First-principles data

PBEsol predicts that a freestanding sheet of Br4LaNd (in-plane strain: +3%, biaxial) has an E_vac − EF of 3.87 eV.

When Co2GaMn (Fm-3m) is measured, the Debye temperature is 360 K (L21 full Heusler, single crystal, calorimetric, specific heat). PBEsol predicts that Heusler Co2GaMn (Fm-3m, cubic) has a Debye temperature from elastic constants of 486.1 K.

r2SCAN gives AlCuF12Pt2 (P-1, triclinic) an average volume per atom of 12.2 Å³ per atom.

HSE06 gives a sheet of Ga2TeSe (+2% biaxial strain in its plane) (remark: doubtful) an electron affinity χ of 4.09 eV.

r²SCAN+D3(BJ) predicts that Ga3InS4 (P3m1, trigonal) ((0001) in-plane biaxial strain of +2%) has an average volume per atom of 23.3 Å³ per atom.

As measured, CdS (zincblende, F-43m) at ambient pressure has a band gap of 2.53 eV. AM05 predicts that CdS (P63mc) (at 3 GPa) has a calculated Eg (direct) of 1.151 eV.

Stillinger-Weber (force field) predicts that Cd3HgS4 (P3m1, trigonal) (in the Cd3HgSe4 lattice) (remark: without LO-TO splitting) has a maximum zone-center phonon frequency (no LO-TO splitting) of 344 1/cm.

r2SCAN predicts that NaO6ScSe2 (Pnma, orthorhombic) ([010]–[100] shear strain: +2.25%) (remark: doubtful: the cells may differ in a second way, such as a distortion that only some of them made, so their differences needn't come from the stated change) has a me* of 3.12 m₀.

PBEsol predicts that BiSe (P21/c, monoclinic) has an average DOS within approximately ±0.2 eV of the Fermi level of 0.345 states/eV per atom.

PET-OMat-S (machine-learned potential) predicts that benitoite-type BaO9Si3Ti (under biaxial strain of +1% in the (10-10) plane, other dimensions fixed) has an E_strain of 2.231 meV per atom and a direction-averaged in-plane stress σip (positive for tension) of 2.520 GPa.

revPBE gives HfSi4Ti3 (Pm, monoclinic) an average DOS within approximately ±0.2 eV of the Fermi level of 0.312 states/eV per atom.

PET-MAD-S 1.6+D3(BJ) (machine-learned potential) predicts that Al5As3GaSb3 (Pm, monoclinic) (+1.5% strain applied along the [001] axis) has an average volume per atom of 25.9 Å³ per atom.

LDA predicts that Cu2Pt (Immm, orthorhombic) has an average DOS within approximately ±0.2 eV of the Fermi level of 0.400 states/eV per atom and a mean Fermi velocity ⟨vF⟩ of 6.611 10⁵ m/s.

r²SCAN+D3(BJ) gives Mo3S8Zr (P-6m2, hexagonal) an average DOS within approximately ±0.4 eV of the Fermi level of 0.135 states/eV per atom.

PET-OMat-S (machine-learned potential) gives Co6CuFe5Pt2 (P4mm, tetragonal) an average volume per atom of 12.1 Å³ per atom.

PBEsol gives Ag3AsCa3P2 (P-6, hexagonal) a unit cell dimension a of 6.987 Å, a lattice parameter c of 4.173 Å, a ρ_calc of 5.465 g cm⁻³, a mean distance to the closest neighbouring atom of 2.734 Å, a minimum distance from Ag to its nearest neighbors of 2.641 Å and a maximum distance from Ag to its first-shell neighbors of 3.308 Å.

PBE predicts that MnGeP3 (Pnma) has a unit cell dimension a of 5.851 Å, a cell parameter along the b axis of 9.559 Å and a lattice parameter c of 5.877 Å.

Experiment gives BAs (F-43m) a volume of 13.63 Å³/atom (diffraction). r²SCAN+rVV10 gives BAs (Fmm2) an average volume per atom of 19.0 Å³ per atom.

r2SCAN gives BaCr3Mn4O12 (R-3, rhombohedral) a total magnetic moment per atom of 1.20 μ_B/atom.

LDA gives O5TiW (Amm2, orthorhombic) (+0.8% strain applied along the [010] axis) a maximum distance from W to its first-shell neighbors of 1.983 Å and an avg. transverse strain εT of -0.218 %.

PBEsol+D3(BJ) predicts that BaBiBrO2 (I4mm, tetragonal) (-2% strain applied along the [110] axis) has an average volume per atom of 21.1 Å³ per atom.

PBE gives AlGa2N3 (P3m1, trigonal) (ordered P3m1 structure with 17% unlike-atom pairs) (remark: doubtful: it includes the strain energy of another functional's geometry) a ΔHf of -0.76 eV per atom.

MACE-MPA-0 (machine-learned potential) predicts that Ag2CsF6Rb (P4/mmm, tetragonal) (ordered P4/mmm structure with 33% unlike-atom pairs) has an energy relative to the I422 ordering of -1.219 meV per atom.

PBE predicts that In3GaP4 (Cm) (+1% biaxial strain in the (100) plane, other dimensions held) has a harmonic mean of the directional hole effective masses of 0.120 m₀, an E_strain of 2.244 meV per atom and a direction-averaged in-plane stress σip (positive for tension) of 1.460 GPa.